Experiment gives unstrained O3 S1 (P21/c) a volume of 13.78 Å³/atom (diffraction). rev-vdW-DF2 gives O3 S1 (No. 14) (+2% uniaxial strain along [001]) a volume of 13.3 Å³ per atom.
SevenNet-0 (machine-learned potential) gives LaErCu2Si2 (P-3m1) a volume of 19.7 Å³ per atom.
PBEsol predicts that Al2 Cu1 Ir2 Mn1 Zr2 (No. 42) has a volume of 14.9 Å³ per atom.
r2SCAN predicts that Ba2 O6 Sc1 Sn1 (No. 225) has a volume of 14.4 Å³ per atom.
HSE06 predicts that AuNi4Cu4In3 (P3m1) (at 3 GPa) has a volume of 13.7 Å³ per atom.
HSE06 predicts that Co1 Ge1 Sr2 (No. 160) (+1% uniaxial strain along [0001]) has a volume of 31.0 Å³ per atom.
PBEsol gives Hg3 S4 Zn1 (No. 215) (P-43m order) a volume of 23.7 Å³ per atom.
r2SCAN predicts that MgHf4TiNi6 (Imm2) (-1% biaxial strain in the (001) plane) has a volume of 15.0 Å³ per atom.